Calculations on Ni$_2$LuGe$_2$ (I4/mmm, tetragonal) with DFT (r2SCAN) yield an E$_{form}$ of -0.65 eV atom⁻¹.
With r2SCAN+rVV10, we obtain for PtCd$_{24}$Hg$_7$Te$_{32}$ (P$\bar{4}$2m, tetragonal) (spin-paired calculation) a volume of 34.3 Å^3/atom.
With DFT (r2SCAN), we obtain for the (0001) surface of SrMg5 (P6/mmm) a γ$_{surf}$ of 0.73 J m⁻².
Calculations on Sc$_3$LiO$_4$ (Pm$\bar{3}$m, cubic) with r2SCAN+rVV10 yield a mass density of 4.15 g/cm3, an E$_{hull}$ (compound itself excluded from the hull) of 5 meV/atom, a cohesive energy of 6.48 eV atom⁻¹ and a Fermi-level density of states of 0.20 per eV per atom.
With the study of doping limits (r2SCAN, against HSE06's band edges), we obtain for barium digermanide (Pnma, orthorhombic) an n-type doping limit below the CBM of -0.561 eV and an E$_{pin}$(p-type) − E$_{VBM}$ of -0.30 eV.
With r2SCAN+rVV10, we obtain for a neutral vacancy on the Rh sublattice in RhFeNb$_6$ (Pm$\bar{3}$, cubic) a M$_{tot}$(with vacancy) − M$_{tot}$(pristine) of 0.00 μB.
With r2SCAN+rVV10, we obtain for ZrSnB$_2$O$_6$ (R$\bar{3}$, rhombohedral) a volume of 12.0 Å^3/atom.
Calculations on Ba3LaO4 (C2/m) with r2SCAN+rVV10 yield an E$_{form}$ of -2.94 eV atom⁻¹.
With DFT (r2SCAN), we obtain for CePd2Si2 (I4/mmm) a bulk modulus B of 127 GPa.
Calculations on MnCu$_2$GeSe$_4$ (Pmn2$_1$, orthorhombic) with DFT (r2SCAN) yield a largest atomic magnetic moment of 4.25 μB, a net magnetization of 0.00 T and an energy of the lowest non-ferromagnetic order relative to the ferromagnetic state of -8 meV per magnetic atom.
Calculations on InAg$_8$As$_7$Se$_{16}$ (P$\bar{1}$, triclinic) (spin-paired calculation) with r2SCANh yield a computed direct band gap of 1.12 eV and a mass density of 6.20 g/cm3.
With DFT (r2SCAN), we obtain for α-Zn$_2$BaAs$_2$ (Pnma, orthorhombic) an E$_{form}$ of -0.84 eV atom⁻¹.
Calculations on rock-salt hafnium(IV) carbide (Fm$\bar{3}$m, cubic) with r2SCAN, at 300 K with vibrations yield a vibrationally corrected r²SCAN volume at 300 K of 12.59 Å^3/atom.
Calculations on the (0001) facet of Al$_3$Ir$_2$Li$_3$ (R3m, rhombohedral) with the study of adsorption in HSE06 (starting from r2SCAN's structures) yield an E$_{ad}$ of H using HSE06 of -0.71 eV, an E$_{ad}$ of S using HSE06 of -1.707 eV and a ΔΔE_ads(H − S) from HSE06 hybrid DFT of 1.00 eV.
Calculations on HgCd4Te5 (R3m) with r2SCAN+rVV10 yield an ε$_s$ of 12.5.
Calculations on Cs$_6$SI$_4$ (R$\bar{3}$c, rhombohedral) with TDDFT on the F centre (PBE0, in an embedded cluster) yield an average TD-DFT excitation energy of the F-center absorption band of 1.58 eV, a lowest F-center absorption energy (TDDFT) of 1.39 eV and a F-center band splitting (TDDFT) of 0.44 eV.
With DFT (r2SCAN), we obtain for the (001) facet of CuDyOSe (P4/nmm, tetragonal) (remark: may be polar) a γ$_{surf}$ of 1.66 J m⁻².
With DFT (r2SCAN), we obtain for Tl$_3$Te$_2$ (P$\bar{3}$m1, trigonal) a mass density of 7.83 g/cm3, an E$_{hull}$ (compound itself excluded from the hull) of 56 meV/atom, a cohesive energy of 2.44 eV atom⁻¹ and a Fermi-level density of states of 0.46 per eV per atom.
With r2SCANh, we obtain for FeSi-type RuGe a magnetization M of 0.00 μB/atom.
With DFT (r2SCAN), we obtain for Al$_{16}$NiTi$_{16}$Hf$_{15}$ (P$\bar{3}$m1, trigonal) (spin-paired calculation) an E$_{form}$ of -0.33 eV atom⁻¹.
With hybrid DFT (HSE06), we obtain for Ge$_2$As$_2$O$_7$ (P$\bar{1}$, triclinic) an E$_{form}$ of -1.43 eV atom⁻¹.
Calculations on Co at an interstitial site in beta-iron tetraphosphide (C2/c, monoclinic) with the study of a defect (r2SCAN, against HSE06's band edges) yield a defect formation energy E$_f$ (E$_F$ at midgap, most favorable chemical potentials) of 2.81 eV and a midgap interstitial formation energy E$_{form}$ relative to the elemental phase of 1.47 eV.
With r2SCANh, we obtain for ThOTe (P4/nmm) a computed bandgap energy of 1.59 eV. In the lab, ThOTe (P4/nmm) shows an optical gap of 1.45 eV (at an unstated temperature, by optical absorption, on a single crystal).
With DFT (r2SCAN), we obtain for ThRh5As2 (Immm) a volume of 16.5 Å^3/atom.